Simulation summary

[r2SCAN meta-GGA] RaRu2O6 (space group P-31m): V/N = 15.5 Å3/atom
[r2SCAN+rVV10] SrLuCuCoO5 (space group P4mm): maximum local magnetic moment = 2.56 μ_B, spontaneous magnetization = 0.00 T, lowest energy among non-FM spin configurations, referenced to FM = -200 meV per magnetic atom
[r2SCAN meta-GGA] Ge3VO7(OH) (space group Pm): mass density = 5.62 g/cc, decomposition energy (negative if stable) = 52 meV/atom, cohesion energy = 5.03 eV atom⁻¹
[a test of r2SCAN's magnetic order (no splitting calculated)] KCuPdF6 (space group Pmmm): average altermagnetic splitting ⟨ΔE⟩ from HSE06 = 0.000 eV
[r2SCAN+rVV10] Pb(OH)2 (space group Pmn21): V/N = 12.1 Å3/atom
[r2SCAN+U] PbMnO(BO3) (space group Pnma): calculated minimum vertical gap between the valence and conduction bands = 1.03 eV
[r2SCAN meta-GGA] potassium tetrafluoroborate (space group P3121): calculated minimum vertical gap between the valence and conduction bands = 8.83 eV
[r2SCAN meta-GGA] La9Ni2Te8 (space group R-3m): net spin moment = 0.00 μB/atom
[r2SCAN+rVV10] Sr2SeI2 (space group Pnma): calculated E_g = 2.62 eV
[r2SCAN meta-GGA] lead metatantalate (space group P4/mmm), treated as non-magnetic: calculated minimum vertical gap between the valence and conduction bands = 3.14 eV
[r2SCAN meta-GGA] AgCu3Cl4 (space group C2/m): enthalpy of formation = -0.54 eV atom⁻¹
[r2SCAN meta-GGA] BaGe2P2 (space group I41/amd): V/N = 25.0 Å3/atom; vs experimental value: BaGe2P2 (P42mc): volume = 24.66 Å³/atom (diffraction)
[r2SCAN+U] CaMnTc2O6 (space group Pmn21): mass density = 5.75 g/cc, decomposition energy (negative if stable) = 18 meV/atom
[HSE06 hybrid DFT] BaYCuTe3 (space group Cmcm): calculated minimum vertical gap between the valence and conduction bands = 1.51 eV
[r2SCAN meta-GGA] LiBa2CuF6 (space group Fm-3m): net spin moment = 0.00 μB/atom
[r2SCAN meta-GGA] Mg5Ir2O5(BO3)2 (space group C2/m): mass density = 5.97 g/cc, decomposition energy (negative if stable) = 215 meV/atom, cohesion energy = 5.50 eV atom⁻¹
[DFT (PBE)] Ca2NH (space group Fd-3m): mass density = 2.45 g/cc, decomposition energy (negative if stable) = -39 meV/atom, cohesion energy = 3.63 eV atom⁻¹
[r2SCAN meta-GGA] silver chromium disulfide (space group R-3m): spontaneous magnetization = 0.00 T, lowest energy among non-FM spin configurations, referenced to FM = -4 meV per magnetic atom
[r2SCAN+rVV10] NaGeIrO5 (space group C2/c): net spin moment = 0.16 μB/atom
[r2SCAN meta-GGA] ZrNi4B (space group R3m): net spin moment = 0.00 μB/atom
[r2SCAN meta-GGA] Ba2BeBiN (space group Cmcm): mass density = 4.47 g/cc, decomposition energy (negative if stable) = 163 meV/atom, cohesion energy = 3.99 eV atom⁻¹
[r2SCAN meta-GGA] CeNi3Te6 (space group R-3): V/N = 27.6 Å3/atom
[HSEsol] RbMgSb (space group P-6m2): enthalpy of formation = -0.54 eV atom⁻¹
[DFT (PBE)] PbSiO3 (space group Pnma): net spin moment = 0.00 μB/atom
[r2SCAN meta-GGA] Cs2CuF4 (space group I4/mmm): V/N = 18.9 Å3/atom
[r2SCAN meta-GGA] Na5Cu4O9 (space group P-1): V/N = 10.8 Å3/atom
[r2SCAN meta-GGA] TlSr2GdTe4 (space group I4/mmm): net spin moment = 0.00 μB/atom
[r2SCAN+U] RbFe2Cl6 (space group P3m1): mass density = 2.62 g/cc, decomposition energy (negative if stable) = 37 meV/atom
[r2SCAN+rVV10] LiEuSb (space group Pnma): modulus of rigidity = 32.3 GPa, E-modulus = 76 GPa
[r2SCAN+rVV10] PbHgO (space group P4/nmm): enthalpy of formation = -0.82 eV atom⁻¹
[DFT (PBE)] DyAuIn (space group P-62m) (remark: 4f moments left out): net spin moment = 0.00 μB/atom
[r2SCAN meta-GGA] Ca3SbN (space group Pm-3m): modulus of rigidity = 54.1 GPa, E-modulus = 126 GPa